Relaxed structures from a DFT study of interstitial Ni in Nb2O5 (C2/c)

They can include metastable forms and reference structures, such as a clean host or a free molecule. Learned potentials proposed many of the starting structures, and made any amorphous part.

A periodic cell (Nb20NiO50, charge +2, atomic moments summing to 2 μB), relaxed in r2SCAN with forces of up to 0.24 eV/Å left:
71
Lattice="6.3972 -7.3394 0.0298 -7.8231 -2.4465 5.3619 -4.9713 -7.3394 -5.4214" pbc="T T T"
Nb -3.543 -11.024 -4.09
O -5.331 -6.882 -4.058
Nb -0.74 -13.513 -4.033
Nb -3.516 -6.282 -4.034
O -1.749 -15.044 -3.39
O -1.732 -10.147 -3.4
O 2.094 -11.899 -2.938
O -4.254 -9.494 -2.924
O -0.721 -12.503 -2.512
O -7.108 -10.081 -2.538
O -0.719 -7.603 -2.527
O -3.237 -11.869 -2.052
O 3.157 -9.413 -1.957
O -3.245 -6.954 -2.031
Nb -4.153 -13.441 -1.449
Nb -7.812 -8.56 -1.389
Nb -4.255 -8.518 -1.382
O -6.046 -7.803 -1.375
Nb -1.412 -6.054 -1.36
O -6.04 -12.777 -1.261
Nb -1.421 -10.957 -1.349
Nb 2.154 -10.951 -1.319
O 0.366 -10.244 -1.315
Nb 2.132 -6.07 -1.302
O 0.363 -5.322 -1.326
O -2.485 -14.33 -0.715
O -8.839 -11.872 -0.75
O -2.458 -9.415 -0.722
O 3.963 -6.958 -0.67
O -2.452 -4.528 -0.707
O -4.976 -5.194 -0.25
O -5.002 -14.98 -0.173
O -4.979 -10.068 -0.234
O 1.437 -7.627 -0.184
O 1.431 -2.735 -0.216
O -7.77 -14.343 0.193
O -1.533 -11.956 0.178
O -7.822 -9.525 0.157
O -1.421 -7.054 0.171
O -1.41 -2.166 0.211
O -10.342 -10.197 0.626
Ni -6.02 -13.488 0.688
O -4.088 -12.636 0.717
O -3.95 -7.709 0.666
O 2.475 -5.24 0.695
O -3.94 -2.831 0.668
Nb -8.53 -11.057 1.321
O -0.356 -9.356 1.328
Nb -2.111 -8.573 1.318
Nb 1.43 -8.641 1.337
O -6.783 -6.884 1.302
Nb -8.561 -6.163 1.328
Nb -4.993 -6.171 1.284
Nb -2.122 -3.725 1.34
O -6.73 -11.805 1.365
Nb -4.904 -10.902 1.367
O -0.347 -4.454 1.375
O -3.159 -10.14 1.991
O -9.586 -7.709 1.969
O -3.162 -5.267 1.986
O -5.688 -4.63 2.447
O -5.739 -9.484 2.491
O 0.684 -7.073 2.463
O -8.557 -5.165 2.848
O -2.122 -7.62 2.866
O -4.658 -6.991 3.367
O -4.663 -2.088 3.356
O -1.063 -10.243 4.042
Nb -2.919 -6.073 3.963
Nb -5.688 -3.638 3.972
Nb -2.846 -10.968 4.071

A periodic cell (Nb20NiO50, charge +4), relaxed in r2SCAN with forces of up to 0.27 eV/Å left:
71
Lattice="6.3972 -7.3394 0.0298 -7.8231 -2.4465 5.3619 -4.9713 -7.3394 -5.4214" pbc="T T T"
Nb -3.587 -11.03 -4.173
Nb -0.679 -13.41 -4.122
O -5.343 -6.917 -4.135
Nb -3.566 -6.226 -4.075
O -1.747 -15.01 -3.435
O -1.734 -10.147 -3.412
O 2.06 -11.953 -2.972
O -4.271 -9.509 -2.995
O -7.177 -10.036 -2.578
O -0.695 -12.496 -2.548
O -0.734 -7.615 -2.543
O 3.131 -9.399 -2.07
O -3.258 -6.961 -2.076
O -3.254 -11.884 -2.034
Nb -1.61 -10.998 -1.493
Nb 2.256 -10.984 -1.477
Nb -4.282 -8.535 -1.459
O -6.043 -12.625 -1.358
Nb -7.81 -8.496 -1.37
O -6.037 -7.767 -1.404
Nb -1.421 -6.117 -1.381
Nb 2.111 -6.074 -1.369
O 0.328 -5.336 -1.362
Nb -4.313 -13.452 -1.296
O 0.336 -10.367 -1.115
O -8.875 -11.847 -0.778
O -2.427 -14.258 -0.724
O -2.463 -9.42 -0.745
O 3.921 -6.935 -0.729
O -2.549 -4.557 -0.728
O -4.99 -10.054 -0.283
O 1.405 -2.741 -0.298
O -4.972 -14.949 -0.216
O 1.396 -7.603 -0.241
O -5.097 -5.093 -0.121
O -7.828 -14.368 0.101
O -1.677 -2.162 0.149
O -7.813 -9.49 0.156
O -1.416 -7.096 0.162
O -1.255 -11.779 0.271
O -3.876 -12.525 0.618
Ni 0.41 -11.009 0.649
O -10.361 -10.163 0.59
O -3.948 -7.726 0.611
O 2.431 -5.237 0.676
O -4.261 -2.865 0.709
Nb -8.516 -11.043 1.272
Nb -4.988 -10.988 1.275
Nb -2.123 -8.622 1.312
O -6.771 -6.876 1.308
Nb -8.586 -6.163 1.33
O -0.407 -4.416 1.301
Nb -2.171 -3.721 1.337
O -6.751 -11.784 1.355
O -0.305 -9.437 1.355
Nb 1.487 -8.344 1.409
Nb -4.958 -6.341 1.393
O -3.175 -10.128 1.971
O -9.591 -7.676 1.96
O -3.218 -5.255 1.983
O -5.787 -4.459 2.275
O -5.687 -9.446 2.42
O 0.568 -7.016 2.489
O -2.177 -7.595 2.815
O -8.57 -5.151 2.845
O -4.724 -6.895 3.336
O -4.7 -2.034 3.393
Nb -2.877 -10.937 4.019
Nb -2.842 -6.019 3.985
Nb -5.682 -3.575 4
O -1.08 -10.245 4.065

A periodic cell (Nb20NiO50, charge +4, atomic moments summing to 1.9 μB), relaxed in r2SCAN with forces of up to 0.30 eV/Å left:
71
Lattice="6.3972 -7.3394 0.0298 -7.8231 -2.4465 5.3619 -4.9713 -7.3394 -5.4214" pbc="T T T"
Nb -3.529 -11.009 -4.104
O -5.333 -6.884 -4.057
Nb -0.759 -13.522 -4.027
Nb -3.506 -6.388 -3.998
O -1.761 -15.04 -3.37
O -1.728 -10.148 -3.415
O 2.081 -11.806 -3.068
O -4.245 -9.476 -2.945
O -0.74 -7.594 -2.566
O -0.71 -12.497 -2.518
O -7.105 -10.085 -2.537
O -3.227 -11.867 -2.056
O 3.167 -9.419 -1.968
O -3.278 -6.923 -2.041
Nb -4.127 -13.428 -1.424
Nb -1.441 -10.961 -1.352
O 0.382 -10.255 -1.368
Nb -7.806 -8.581 -1.387
Nb -4.277 -8.537 -1.381
O -6.054 -7.799 -1.382
Nb -1.411 -6.04 -1.375
Nb 2.115 -6.097 -1.289
O 0.36 -5.316 -1.329
Nb 2.165 -10.845 -1.175
O -6.04 -12.821 -1.085
O -8.837 -11.883 -0.758
O -2.517 -14.355 -0.693
O -2.453 -9.412 -0.737
O 3.96 -6.97 -0.677
O -2.46 -4.526 -0.71
O -4.986 -5.215 -0.329
O -4.984 -10.064 -0.247
O 1.425 -7.621 -0.16
O 1.426 -2.75 -0.244
O -5.074 -14.907 -0.081
O -7.768 -14.332 0.196
O -1.553 -11.961 0.175
O -7.795 -9.561 0.157
O -1.412 -7.052 0.153
O -1.409 -2.177 0.21
O -10.321 -10.213 0.598
Ni -5.993 -13.497 0.709
O -4.097 -12.614 0.714
O -3.946 -7.705 0.656
O 2.485 -5.241 0.683
O -3.962 -2.822 0.66
Nb -4.987 -6.155 1.233
Nb -8.489 -11.085 1.307
O -0.357 -9.373 1.309
Nb -2.096 -8.542 1.297
O -6.779 -6.89 1.295
Nb -8.538 -6.16 1.335
Nb -2.077 -3.735 1.346
O -6.68 -11.896 1.373
Nb -4.864 -10.847 1.382
Nb 1.394 -8.602 1.389
O -0.327 -4.473 1.426
O -3.149 -10.124 1.997
O -9.649 -7.677 1.985
O -3.159 -5.264 1.975
O -5.682 -4.632 2.403
O -5.793 -9.514 2.492
O 0.64 -7.074 2.495
O -8.549 -5.148 2.845
O -2.094 -7.598 2.851
O -4.663 -7.011 3.361
O -4.661 -2.093 3.351
Nb -2.981 -6.12 3.942
Nb -5.673 -3.667 3.944
Nb -2.8 -10.954 4.081
O -1.033 -10.227 4.064

A periodic cell (Nb20NiO50), relaxed in r2SCAN with forces of up to 0.18 eV/Å left:
71
Lattice="6.3972 -7.3394 0.0298 -7.8231 -2.4465 5.3619 -4.9713 -7.3394 -5.4214" pbc="T T T"
Nb -0.69 -13.435 -4.069
Nb -3.552 -11.054 -4.088
O -5.338 -6.897 -4.096
Nb -3.557 -6.168 -4.112
O -1.697 -15.014 -3.398
O -1.754 -10.139 -3.402
O -4.295 -9.506 -2.954
O 2.151 -11.977 -2.911
O -7.101 -10.058 -2.568
O -0.695 -12.472 -2.534
O -0.712 -7.636 -2.535
O -3.233 -11.839 -2.017
O 3.16 -9.424 -2.007
O -3.246 -6.99 -2.045
Nb -4.236 -13.389 -1.377
O -6.041 -12.682 -1.42
Nb 2.156 -10.971 -1.382
Nb -1.429 -10.906 -1.374
O 0.398 -10.222 -1.435
Nb -7.831 -8.539 -1.368
Nb -4.299 -8.511 -1.426
O -6.065 -7.763 -1.388
Nb -1.436 -6.1 -1.366
Nb 2.139 -6.056 -1.379
O 0.341 -5.358 -1.364
O -8.852 -11.883 -0.778
O -2.503 -9.383 -0.753
O -2.472 -14.353 -0.695
O 3.936 -6.964 -0.694
O -2.446 -4.553 -0.72
O -4.991 -14.96 -0.244
O -4.978 -10.065 -0.239
O 1.422 -7.611 -0.221
O -4.986 -5.164 -0.226
O 1.436 -2.749 -0.219
O -7.818 -14.385 0.124
O -1.424 -12.12 0.116
O -7.794 -9.511 0.166
O -1.419 -7.093 0.162
O -1.437 -2.167 0.169
O -10.336 -10.154 0.615
O -3.972 -7.706 0.635
O -3.931 -2.807 0.637
O -3.948 -12.602 0.676
O 2.448 -5.251 0.69
Ni -0.582 -10.805 1.027
O -6.758 -11.79 1.29
Nb -8.535 -11.065 1.293
Nb -4.972 -11.049 1.3
Nb -2.147 -8.654 1.265
Nb 1.577 -8.523 1.338
O -6.75 -6.893 1.345
Nb -8.558 -6.224 1.332
Nb -4.957 -6.186 1.294
O -0.361 -4.448 1.318
Nb -2.139 -3.708 1.321
O -0.262 -9.119 1.575
O -9.571 -7.754 1.949
O -3.219 -10.159 2.002
O -3.205 -5.235 1.975
O -5.794 -4.493 2.351
O -5.713 -9.504 2.466
O 0.783 -6.99 2.5
O -2.217 -7.633 2.83
O -8.562 -5.179 2.841
O -4.71 -6.928 3.339
O -4.629 -2.097 3.37
Nb -2.862 -10.959 4.027
Nb -2.827 -6.099 3.974
Nb -5.659 -3.642 4.006
O -1.061 -10.266 4.065

A periodic cell (Nb20NiO50, charge +1, atomic moments summing to 1 μB), relaxed in r2SCAN with forces of up to 0.19 eV/Å left:
71
Lattice="6.3972 -7.3394 0.0298 -7.8231 -2.4465 5.3619 -4.9713 -7.3394 -5.4214" pbc="T T T"
Nb -3.542 -11.048 -4.089
O -5.331 -6.877 -4.059
Nb -0.749 -13.523 -4.039
Nb -3.531 -6.235 -4.019
O -1.75 -15.058 -3.39
O -1.742 -10.147 -3.416
O 2.086 -11.866 -2.942
O -4.254 -9.511 -2.91
O -0.713 -12.504 -2.527
O -7.106 -10.079 -2.54
O -0.739 -7.607 -2.512
O -3.214 -11.866 -2.04
O 3.177 -9.43 -1.985
O -3.259 -6.955 -2.029
Nb -4.176 -13.41 -1.395
Nb -7.817 -8.551 -1.382
Nb -4.253 -8.537 -1.37
O -6.038 -7.816 -1.377
O -6.036 -12.716 -1.283
Nb -1.41 -10.97 -1.341
Nb 2.144 -10.946 -1.309
O 0.371 -10.219 -1.339
Nb -1.418 -6.053 -1.344
Nb 2.14 -6.089 -1.344
O 0.361 -5.341 -1.34
O -8.855 -11.876 -0.753
O -2.456 -14.341 -0.715
O -2.455 -9.43 -0.705
O 3.944 -6.981 -0.674
O -2.447 -4.521 -0.707
O -4.958 -5.193 -0.258
O -4.98 -10.094 -0.222
O 1.42 -7.626 -0.18
O 1.425 -2.735 -0.206
O -5.021 -14.909 -0.137
O -7.863 -14.403 0.15
O -1.372 -11.964 0.171
O -7.83 -9.523 0.161
O -1.435 -7.062 0.178
O -1.416 -2.164 0.198
O -10.365 -10.163 0.624
Ni -6.156 -13.427 0.689
O -3.831 -12.572 0.657
O -3.95 -7.72 0.666
O 2.443 -5.265 0.702
O -3.945 -2.817 0.674
Nb -8.582 -11.031 1.322
Nb -4.929 -11.016 1.34
O -0.362 -9.348 1.34
Nb -2.136 -8.602 1.334
Nb 1.417 -8.618 1.349
O -6.75 -6.907 1.282
Nb -8.542 -6.158 1.332
Nb -4.988 -6.176 1.283
Nb -2.131 -3.718 1.341
O -6.785 -11.777 1.369
O -0.354 -4.451 1.369
O -3.163 -10.145 1.999
O -9.583 -7.702 1.983
O -3.168 -5.261 1.98
O -5.696 -4.627 2.441
O -5.712 -9.523 2.485
O 0.704 -7.08 2.521
O -2.12 -7.61 2.868
O -8.511 -5.17 2.862
O -4.673 -6.991 3.345
O -4.661 -2.1 3.365
O -1.064 -10.231 4.046
Nb -2.908 -6.075 3.966
Nb -5.69 -3.646 3.973
Nb -2.841 -10.971 4.052

A periodic cell (Nb20NiO50, charge +3, atomic moments summing to 1 μB), relaxed in r2SCAN with forces of up to 0.26 eV/Å left:
71
Lattice="6.3972 -7.3394 0.0298 -7.8231 -2.4465 5.3619 -4.9713 -7.3394 -5.4214" pbc="T T T"
Nb -3.589 -11.033 -4.165
Nb -0.689 -13.414 -4.113
O -5.349 -6.902 -4.125
Nb -3.568 -6.194 -4.091
O -1.744 -14.994 -3.422
O -1.757 -10.142 -3.434
O -4.281 -9.507 -2.988
O 2.076 -11.953 -2.938
O -0.691 -12.473 -2.558
O -7.146 -10.03 -2.566
O -0.736 -7.623 -2.533
O -3.259 -11.884 -2.051
O 3.138 -9.395 -2.051
O -3.26 -6.968 -2.065
Nb -1.581 -10.992 -1.459
Nb -4.282 -8.53 -1.454
O -6.049 -12.635 -1.383
Nb 2.247 -10.971 -1.442
Nb -7.815 -8.501 -1.364
O -6.041 -7.764 -1.392
Nb -1.43 -6.11 -1.383
Nb 2.115 -6.071 -1.373
O 0.326 -5.341 -1.37
Nb -4.301 -13.437 -1.344
O 0.336 -10.349 -1.116
O -8.873 -11.845 -0.779
O -2.458 -14.287 -0.725
O -2.463 -9.412 -0.744
O 3.918 -6.943 -0.722
O -2.529 -4.549 -0.727
O -4.987 -10.06 -0.277
O 1.404 -2.737 -0.294
O -4.993 -14.948 -0.225
O 1.391 -7.602 -0.236
O -5.09 -5.091 -0.117
O -7.832 -14.368 0.101
O -1.548 -2.157 0.146
O -1.414 -11.882 0.199
O -7.819 -9.489 0.162
O -1.429 -7.086 0.163
O -3.946 -12.568 0.639
O -10.363 -10.153 0.594
O -3.957 -7.722 0.622
Ni 0.375 -11.014 0.673
O 2.428 -5.237 0.67
O -4.082 -2.804 0.695
O -6.765 -11.78 1.344
Nb -8.537 -11.049 1.283
Nb -4.991 -11.009 1.272
Nb -2.125 -8.614 1.316
O -6.779 -6.868 1.312
Nb -8.597 -6.162 1.315
O -0.402 -4.417 1.294
Nb -2.178 -3.697 1.339
O -0.314 -9.422 1.361
Nb 1.52 -8.409 1.378
Nb -4.963 -6.317 1.38
O -3.176 -10.126 1.955
O -9.599 -7.691 1.957
O -3.216 -5.242 1.981
O -5.788 -4.465 2.298
O -5.693 -9.46 2.432
O 0.599 -7.049 2.493
O -2.178 -7.594 2.821
O -8.573 -5.145 2.827
O -4.719 -6.904 3.334
O -4.681 -2.053 3.385
Nb -2.863 -10.935 4.02
O -1.072 -10.219 4.049
Nb -2.846 -6.02 3.987
Nb -5.685 -3.579 4.009

A periodic cell (Nb20NiO50, charge +3, atomic moments summing to 2.8 μB), relaxed in r2SCAN with forces of up to 0.21 eV/Å left:
71
Lattice="6.3972 -7.3394 0.0298 -7.8231 -2.4465 5.3619 -4.9713 -7.3394 -5.4214" pbc="T T T"
Nb -3.536 -11.013 -4.096
O -5.328 -6.878 -4.051
Nb -0.747 -13.524 -4.032
Nb -3.498 -6.337 -4.035
O -1.749 -15.041 -3.381
O -1.729 -10.15 -3.402
O 2.102 -11.871 -2.966
O -4.25 -9.483 -2.942
O -0.716 -12.501 -2.518
O -7.105 -10.078 -2.538
O -0.723 -7.598 -2.537
O -3.24 -11.874 -2.054
O 3.154 -9.41 -1.955
O -3.251 -6.946 -2.033
Nb -4.158 -13.442 -1.439
Nb -1.442 -10.967 -1.355
Nb -7.813 -8.564 -1.383
Nb -4.264 -8.517 -1.392
O -6.051 -7.799 -1.375
Nb -1.416 -6.043 -1.365
O 0.369 -10.254 -1.338
Nb 2.124 -6.072 -1.292
O 0.362 -5.317 -1.325
O -6.047 -12.806 -1.205
Nb 2.157 -10.887 -1.239
O -8.833 -11.877 -0.759
O -2.501 -14.336 -0.703
O -2.458 -9.417 -0.734
O 3.972 -6.956 -0.675
O -2.456 -4.525 -0.704
O -4.985 -5.203 -0.28
O -4.983 -10.064 -0.249
O 1.443 -7.621 -0.171
O 1.432 -2.746 -0.233
O -5.011 -14.98 -0.143
O -7.726 -14.314 0.202
O -1.572 -11.959 0.178
O -7.815 -9.535 0.16
O -1.417 -7.052 0.165
O -1.409 -2.166 0.208
O -10.329 -10.222 0.612
O -4.152 -12.642 0.72
O -3.949 -7.71 0.659
O 2.499 -5.231 0.685
O -3.948 -2.83 0.665
Ni -6.03 -13.522 0.775
Nb -8.513 -11.065 1.322
O -0.353 -9.369 1.311
Nb -2.102 -8.561 1.3
O -6.787 -6.886 1.302
Nb -8.554 -6.17 1.328
Nb -4.99 -6.17 1.262
Nb -2.095 -3.72 1.341
O -6.711 -11.819 1.373
Nb -4.896 -10.852 1.371
Nb 1.413 -8.625 1.361
O -0.334 -4.463 1.391
O -3.155 -10.14 1.987
O -9.614 -7.7 1.977
O -3.156 -5.264 1.977
O -5.684 -4.634 2.425
O -5.762 -9.479 2.489
O 0.664 -7.078 2.472
O -8.567 -5.156 2.839
O -2.116 -7.623 2.855
O -4.659 -2.091 3.349
O -4.654 -6.997 3.365
Nb -2.936 -6.079 3.932
Nb -5.675 -3.655 3.957
Nb -2.819 -10.957 4.07
O -1.046 -10.24 4.051

A periodic cell (Nb20NiO50, charge +1, atomic moments summing to 1 μB), relaxed in r2SCAN with forces of up to 0.25 eV/Å left:
71
Lattice="6.3972 -7.3394 0.0298 -7.8231 -2.4465 5.3619 -4.9713 -7.3394 -5.4214" pbc="T T T"
Nb -0.739 -13.499 -4.055
Nb -3.555 -11.082 -4.052
O -5.356 -6.894 -4.115
Nb -3.576 -6.163 -4.131
O -1.766 -15.042 -3.437
O -1.762 -10.148 -3.432
O 2.124 -11.975 -2.908
O -4.292 -9.512 -2.944
O -7.136 -10.041 -2.566
O -0.691 -7.628 -2.563
O -0.723 -12.508 -2.53
O -3.249 -11.875 -2.053
O -3.252 -6.993 -2.058
O 3.161 -9.429 -2.04
Nb -4.296 -13.416 -1.43
O -6.08 -12.692 -1.4
Nb -1.435 -10.963 -1.375
Nb 2.133 -10.972 -1.386
O 0.353 -10.244 -1.379
Nb -4.296 -8.55 -1.398
Nb -7.838 -8.517 -1.417
O -6.058 -7.779 -1.402
Nb -1.497 -6.179 -1.431
Nb 2.133 -6.1 -1.393
O 0.337 -5.32 -1.41
O -2.489 -14.309 -0.76
O -8.884 -11.881 -0.769
O -2.393 -4.51 -0.761
Ni -0.286 -3.592 -0.808
O -2.472 -9.423 -0.738
O 3.926 -6.969 -0.704
O -5.004 -14.972 -0.273
O -5 -10.078 -0.251
O 1.388 -2.767 -0.257
O 1.393 -7.619 -0.235
O -4.936 -5.176 -0.245
O -7.856 -14.408 0.134
O -7.861 -9.511 0.11
O -1.445 -7.061 0.149
O -1.376 -2.19 0.12
O -1.444 -11.949 0.154
O -3.984 -12.607 0.623
O -10.382 -10.169 0.601
O -3.961 -7.716 0.641
O -3.947 -2.802 0.631
O 2.418 -5.265 0.681
Nb -8.572 -6.199 1.21
O -6.787 -11.798 1.269
Nb -8.568 -11.074 1.253
Nb -5.004 -11.082 1.277
O -0.378 -9.333 1.296
Nb -2.167 -8.617 1.308
Nb 1.404 -8.602 1.303
O -6.779 -6.899 1.263
Nb -4.999 -6.178 1.28
O -0.415 -4.463 1.405
Nb -2.212 -3.739 1.36
O -9.589 -7.718 1.906
O -3.19 -10.161 1.957
O -3.203 -5.27 1.982
O -5.712 -9.53 2.445
O -5.708 -4.629 2.447
O 0.678 -7.067 2.462
O -2.161 -7.627 2.842
O -8.551 -5.195 2.789
O -4.684 -6.997 3.33
O -4.683 -2.08 3.319
Nb -2.888 -10.907 3.963
O -1.093 -10.247 3.979
Nb -2.879 -6.1 4.016
Nb -5.677 -3.613 3.963

A periodic cell (Nb20NiO50), relaxed in r2SCAN with forces of up to 0.14 eV/Å left:
71
Lattice="6.3972 -7.3394 0.0298 -7.8231 -2.4465 5.3619 -4.9713 -7.3394 -5.4214" pbc="T T T"
Nb -3.525 -11.05 -4.092
O -5.324 -6.899 -4.056
Nb -0.732 -13.531 -4.038
Nb -3.546 -6.173 -4.034
O -1.74 -15.067 -3.394
O -1.749 -10.141 -3.413
O 2.103 -11.898 -2.88
O -4.261 -9.516 -2.91
O -0.706 -12.51 -2.518
O -7.093 -10.066 -2.538
O -0.726 -7.607 -2.502
O -3.204 -11.86 -2.047
O 3.177 -9.437 -2.001
O -3.245 -6.969 -2.026
O -5.993 -12.641 -1.494
Nb -4.216 -13.377 -1.399
Nb -1.405 -10.97 -1.35
Nb -7.814 -8.527 -1.382
Nb -4.245 -8.541 -1.373
O -6.029 -7.808 -1.364
Nb 2.143 -10.95 -1.269
O 0.369 -10.218 -1.344
Nb -1.422 -6.065 -1.333
Nb 2.148 -6.081 -1.349
O 0.362 -5.351 -1.344
O -8.847 -11.874 -0.755
O -2.449 -14.337 -0.719
O -2.451 -9.429 -0.702
O 3.946 -6.99 -0.673
O -2.431 -4.523 -0.691
O -5.035 -14.891 -0.173
O -4.977 -10.1 -0.222
O 1.427 -7.631 -0.186
O -4.956 -5.191 -0.218
O 1.432 -2.728 -0.206
O -7.871 -14.434 0.163
O -1.375 -11.957 0.17
O -7.828 -9.509 0.159
O -1.429 -7.065 0.191
O -1.418 -2.165 0.193
O -3.849 -12.596 0.635
O -10.372 -10.141 0.623
Ni -6.304 -13.475 0.749
O -3.944 -7.724 0.675
O 2.44 -5.277 0.703
O -3.935 -2.816 0.692
O -6.81 -11.786 1.338
Nb -8.6 -11.004 1.313
Nb -4.967 -11.042 1.335
O -0.362 -9.351 1.342
O -6.754 -6.906 1.286
Nb -8.554 -6.153 1.314
Nb -4.988 -6.19 1.317
O -0.341 -4.437 1.328
Nb -2.144 -8.618 1.35
Nb 1.412 -8.602 1.356
Nb -2.124 -3.721 1.357
O -3.163 -10.158 1.992
O -9.583 -7.701 1.978
O -3.16 -5.261 1.993
O -5.71 -9.525 2.485
O 0.724 -7.09 2.52
O -5.694 -4.629 2.456
O -2.124 -7.623 2.885
O -8.513 -5.178 2.853
O -4.66 -6.986 3.362
O -4.656 -2.101 3.369
Nb -2.851 -10.981 4.043
O -1.07 -10.238 4.033
Nb -2.844 -6.049 3.991
Nb -5.689 -3.636 3.983

A periodic cell (Nb48NiO120, charge +2, atomic moments summing to 2 μB), relaxed in r2SCAN with forces of up to 0.13 eV/Å left:
169
Lattice="-12.7944 0 -0.0595 -3.5454 7.3394 -10.813 -3.5454 -7.3394 -10.813" pbc="T T T"
O -17.428 -0.408 -20.99
O -7.443 0.458 -20.26
O -10.246 -0.37 -19.618
O -12.768 0.274 -19.147
O -15.633 -0.28 -18.788
O -18.153 0.375 -18.281
O -11.743 -2.087 -18.248
Nb -9.94 -1.196 -17.564
Nb -6.381 -1.197 -17.558
O -8.155 -0.46 -17.568
Nb -16.318 1.271 -17.608
Nb -12.753 1.265 -17.616
O -14.543 1.994 -17.616
O -17.366 -2.083 -16.956
O -17.355 2.805 -16.964
O -10.966 0.353 -16.932
O -13.499 -0.28 -16.464
O -7.106 -2.735 -16.417
O -7.08 2.161 -16.42
O -16.324 0.277 -16.077
O -9.935 2.72 -16.052
O -9.938 -2.17 -16.026
O -12.468 -2.805 -15.552
O -12.452 2.074 -15.568
O -6.063 -0.365 -15.526
O -8.887 -4.443 -14.87
Nb -10.675 -3.709 -14.872
Nb -7.115 -3.71 -14.878
O -15.273 -1.996 -14.884
Nb -17.049 -1.25 -14.92
Nb -13.49 -1.247 -14.927
O -8.868 0.451 -14.878
Nb -10.655 1.174 -14.887
Nb -7.085 1.183 -14.879
O -15.26 2.889 -14.917
Nb -17.042 3.617 -14.899
Nb -13.475 3.617 -14.933
O -5.281 -2.813 -14.201
O -11.686 -0.368 -14.229
O -5.276 2.077 -14.203
O -11.674 4.528 -14.248
O -14.227 -4.622 -13.79
O -14.198 0.29 -13.757
O -14.203 5.164 -13.778
O -7.806 -2.17 -13.712
O -7.794 2.726 -13.719
O -17.044 -5.178 -13.378
O -17.046 -0.287 -13.375
O -10.646 2.168 -13.358
O -17.041 4.609 -13.372
O -10.672 -2.727 -13.333
O -13.191 -2.08 -12.874
O -13.164 2.821 -12.875
O -6.784 -4.539 -12.822
O -6.775 0.361 -12.828
O -6.767 5.258 -12.828
Nb -14.103 -3.661 -12.275
Nb -11.367 -6.113 -12.202
Nb -7.815 -6.105 -12.165
O -9.594 -5.358 -12.176
Nb -5.044 -3.623 -12.237
Nb -11.371 -1.162 -12.189
Nb -7.804 -1.169 -12.182
O -9.592 -0.45 -12.17
Nb -14.184 1.294 -12.235
Nb -4.968 1.267 -12.156
O -15.979 1.994 -12.22
Nb -11.352 3.723 -12.211
Nb -7.784 3.711 -12.185
O -9.572 4.444 -12.193
Nb -14.194 6.129 -12.242
Nb -4.966 6.158 -12.154
O -15.983 -2.99 -12.09
O -12.425 -4.541 -11.545
O -5.992 -2.081 -11.523
O -12.397 0.373 -11.546
O -5.988 2.806 -11.506
O -12.384 5.253 -11.548
O -14.915 -0.263 -11.066
O -14.909 4.601 -11.061
O -14.941 -5.185 -10.987
O -8.519 -2.721 -11.023
O -8.512 2.172 -11.018
O -8.51 7.049 -11.011
O -11.373 -7.074 -10.657
O -11.46 -2.169 -10.66
O -11.352 2.738 -10.664
O -4.923 -4.557 -10.587
O -4.954 0.274 -10.623
O -4.964 5.178 -10.619
O -13.881 2.087 -10.17
O -7.472 -5.248 -10.14
Ni -15.968 -3.692 -10.129
O -14.024 -2.838 -10.112
O -7.484 -0.361 -10.134
O -7.48 4.527 -10.133
Nb -14.875 -6.289 -9.459
Nb -5.708 -6.175 -9.459
O -10.314 -4.425 -9.492
Nb -12.097 -3.712 -9.478
Nb -8.517 -3.706 -9.49
Nb -5.707 -1.235 -9.451
Nb -14.859 -1.104 -9.469
O -10.292 0.459 -9.493
Nb -12.053 1.227 -9.509
Nb -8.506 1.198 -9.481
O -3.893 2.904 -9.457
Nb -14.905 3.628 -9.521
Nb -5.679 3.628 -9.458
O -10.28 5.318 -9.483
Nb -12.054 6.04 -9.49
Nb -8.502 6.056 -9.474
O -3.887 -1.988 -9.416
O -13.121 -5.264 -8.839
O -6.702 -2.8 -8.824
O -13.093 -0.346 -8.841
O -6.705 2.086 -8.808
O -13.1 4.525 -8.843
O -2.865 -4.568 -8.33
O -9.229 -2.167 -8.342
O -2.874 0.325 -8.284
O -9.231 2.729 -8.32
O -2.824 5.18 -8.293
O -12.096 -2.722 -7.953
O -12.07 2.178 -7.96
O -5.677 -5.17 -7.938
O -5.674 -0.269 -7.917
O -5.675 4.612 -7.922
O -8.193 -4.529 -7.451
O -14.6 2.814 -7.459
O -14.604 -2.068 -7.432
O -8.195 0.362 -7.439
Nb -6.394 -3.632 -6.767
O -4.598 -2.906 -6.754
Nb -12.791 -1.179 -6.766
Nb -9.22 -1.186 -6.803
O -11.003 -0.458 -6.791
Nb -6.411 1.277 -6.755
Nb -12.795 3.715 -6.786
Nb -9.228 3.714 -6.784
O -11.012 4.444 -6.785
Nb -2.814 -3.607 -6.717
Nb -2.84 1.304 -6.718
O -4.619 2.009 -6.744
O -7.413 -2.086 -6.125
O -13.82 0.368 -6.143
O -7.428 2.814 -6.105
O -9.935 -2.737 -5.652
O -3.543 -0.271 -5.587
O -9.943 2.155 -5.637
O -12.793 2.724 -5.258
O -12.778 -2.167 -5.242
O -6.395 0.282 -5.229
O -8.908 -0.381 -4.756
O -2.509 -2.814 -4.71
O -2.524 2.091 -4.703
O -5.316 -1.997 -4.071
Nb -7.098 -1.278 -4.085
Nb -3.532 -1.264 -4.058
O -11.722 0.44 -4.103
Nb -9.928 1.147 -4.121
Nb -13.5 1.172 -4.101
O -1.734 -0.36 -3.389
O -8.154 2.082 -3.418
O -4.264 0.273 -2.896
O -7.107 -0.287 -2.541
O -9.637 0.353 -2.055
O -12.426 -0.465 -1.399
O -2.436 0.381 -0.692
